Simulation summary

Experiment gives Al5Y3O12 (Ia-3d) an optical gap of 6.2 eV (garnet, approximate, ultraviolet absorption).
Task: estimate the DD-RSH-CAM with spin-orbit coupling result for YAG (Al₅Y₃O₁₂) (geometry: r2SCAN).
Answer: calculated band gap 8.1 eV

Experiment gives Cr2NiO4 (Fddd) an ordered moment of 1.83 μB (for Ni, 2 K, neutron powder diffraction) and an ordered moment of 1.49 μB (for Cr, 2 K, neutron powder diffraction).
Q: What does r2SCAN0 give for spinel Cr₂NiO₄ (#227)?
A: The site-resolved spin magnetic moment of Ni is 1.72 μ_B and the site-resolved spin magnetic moment of Cr is 2.46 μ_B.

Task: estimate the r2SCAN0 result for K₂O₂ (#64).
Answer: calculated direct band gap 5.18 eV

Experimentally, GdPd3 (Pm-3m) has a volume of 16.98 Å³/atom (diffraction).
Q: What does optB86b-vdW give for GdPd3 (Pm-3m)?
A: The volume is 17 A^3/atom.